Calculated properties

HSE06 predicts that trigonal Hg4SSe3 [P3m1] has a computed band gap E_g of 0.00 eV.
HSE06 gives TaNi [P4/mmm] (on the lattice of TaPd) a computed band gap E_g of 0.00 eV.
DD-RSH-CAM predicts that Hf2PtS5Se [P3m1] (+1% uniaxial strain along [1-100]) has a computed band gap E_g of 1.27 eV.
LAK predicts that tetragonal Al4GaP2As3 [I-4m2] has a computed band gap E_g of 2.20 eV.
HISS predicts that tetragonal AlMoW4 [P4/mmm] has a computed band gap E_g of 0.00 eV.
HSE06 gives tetragonal AgSrO2 [P4/mmm] (uniaxial [001] strain of +1.6%, laterally clamped) a computed band gap E_g of 0.00 eV.
HSE06 predicts that trigonal PdAg2Mg6 [P-3m1] has a computed band gap E_g of 0.00 eV.
HSE12s predicts that tetragonal Pd6YSi [P4/mmm] has a computed band gap E_g of 0.00 eV.
BLYP+D3(BJ) predicts that trigonal Mg2SeTe [P3m1] ((0001) plane strained biaxially by -0.5%) has a computed band gap E_g of 2.10 eV.
HSE06 gives orthorhombic Ga2IrSc [Cmcm] (uniaxial [010] strain of +3%, laterally clamped) a computed band gap E_g of 0.00 eV.
r2SCAN gives monoclinic In2C3N6 [C2/m] (+3% axial strain in the [100] direction) a computed band gap E_g of 1.14 eV.
evGW@r²SCAN gives tetragonal K2TeBr6 (potassium hexabromotellurate) [I4/m] (using the Rb2TeBr6 cell parameters) a computed band gap E_g of 4.34 eV. In the lab, unstrained K2TeBr6 (P21/c) shows an optical gap of 2.17 eV (optical).
HSE06 gives hexagonal AlB2N3 [P63mc] (-1.5% (0001) biaxial strain, out-of-plane dimension fixed) a computed band gap E_g of 5.02 eV.
AM05 gives rhombohedral Ga2O3 (gallium oxide) [R3m] (-1.5% (0001) biaxial strain, out-of-plane dimension fixed) a computed band gap E_g of 2.32 eV. In the lab, unstrained Ga2O3 (C2/m) shows a band gap of 4.9 eV (bulk).
HSEsol gives Ba2ScO3F [P4/nmm] (on the lattice of Ba2YO3F) a computed band gap E_g of 5.23 eV.
r2SCAN predicts that rhombohedral CrB3 [R-3m] has a computed band gap E_g of 0.00 eV.
GW (G₀W₀@HSE06) gives rhombohedral BiGaMg2O6 [R3] ((10-10) plane strained biaxially by -1.5%) a computed band gap E_g of 3.57 eV.
B1WC gives Cd2ZnS3 [P3m1] a computed band gap E_g of 2.18 eV.
r2SCAN predicts that tetragonal ScLaSi [I4/mmm] has a computed band gap E_g of 0.00 eV.
optB88-vdW gives triclinic SnGaAuZr [P-1] a computed band gap E_g of 0.00 eV.
LDA gives orthorhombic NbW2 [Cmcm] a computed band gap E_g of 0.00 eV.
TASK gives B1 magnesium selenide ((001) plane strained biaxially by -2%) a computed band gap E_g of 4.03 eV. In the lab, unstrained MgSe (zinc blende, F-43m) shows a band gap of 4.05 eV (300 K).
HSE03+SOC predicts that Li3SO4F [P-43m] has a computed band gap E_g of 8.12 eV.
AM05 predicts that hexagonal Ga2Rh3Sr [P6/mmm] has a computed band gap E_g of 0.00 eV.
HSE06+D3(BJ) gives rhombohedral Lu5N4 [R-3m] (using the Sc5N4 cell parameters) a computed band gap E_g of 0.00 eV.
DD-RSH-CAM gives monoclinic Cu2RbCs3P2 [Pm] ((100) plane strained biaxially by -3.6%) a computed band gap E_g of 2.09 eV.
HSE12s+SOC gives monoclinic BiLi5F8 [C2/m] a computed band gap E_g of 5.47 eV.
HSE06 gives cubic NiRhW6 [Pm-3] a computed band gap E_g of 0.00 eV.
PBEsol gives tetragonal SnCuMg2 [P4/mmm] (using the Mg2AuSn cell parameters) a computed band gap E_g of 0.00 eV.
HSE06+D3(BJ) gives trigonal GaSbSSe2 [P3m1] a computed band gap E_g of 0.22 eV.
DD-RSH-CAM predicts that CsNaMgO2 [C2/c] has a computed band gap E_g of 6.50 eV.
r2SCAN gives cubic Ni2LiSb [Fm-3m] a computed band gap E_g of 0.00 eV.